DFT results

hexagonal diamond Si (P63/mmc) by PET-OMat-S (machine-learned potential) => mean atomic volume 20.4 Å³ per atom; vs expt.: Si (Fd-3m): volume = 20.02 Å³/atom (298 K, diffraction)